According to PBE+U, RbMnSO4 [P21/c] has an energy of formation of -1.9 eV per atom.

According to GGA-PBEsol, CaPbHf2O6 [P4mm] has an energy of formation of -3.0 eV per atom.

At the PW91 level, a freestanding sheet of HfTe2 (+2% biaxial strain in its plane) (remark: without LO-TO splitting) shows a top optical phonon of 170 cm⁻¹.

According to PW91, Si3GeSn2 [No. 44] (+1% biaxial strain in the (001) plane) has a calculated smallest direct gap of 0.251 eV.

According to WC, TiHfO4 [No. 14] has a mean electron mass of 0.95 electron masses.

At the GGA-PBEsol level, Ni2Pd3Co [No. 38] shows a lattice constant a of 4.298 Å, a lattice constant b of 2.644 Å, a lattice constant c of 13.46 Å, a density of 10.76 g/cm³ and a mean distance to the nearest neighbour of 2.541 Å.

According to MACE-MPA-0 (machine-learned potential), Ni4SiGe3 [Cm] has a volume of 13 Å³ per atom.

According to revPBE, body-centered cubic Ti has a volume of 18 Å³ per atom. When it is measured, the volume is 17.68 Å³/atom (298 K, diffraction).

At the LDA level, TiTaCSi [No. 160] shows a volume of 13 Å³ per atom.

At the r2SCANh level, HgCdSeTe [Pm] (remark: doubtful: it includes the strain energy of another functional's geometry) shows an energy relative to the Pmm2 order of -0.688 meV/atom.

According to GGA-PBEsol, α-AlLiO2 (+1.5% biaxial strain in the (0001) plane) (remark: without LO-TO splitting) has a top optical phonon of 696 cm⁻¹.

At the GGA-PBE level, NiCo4Si10 [No. 87] shows a density of states within about 0.4 eV of the Fermi level of 0.284 states/eV per atom.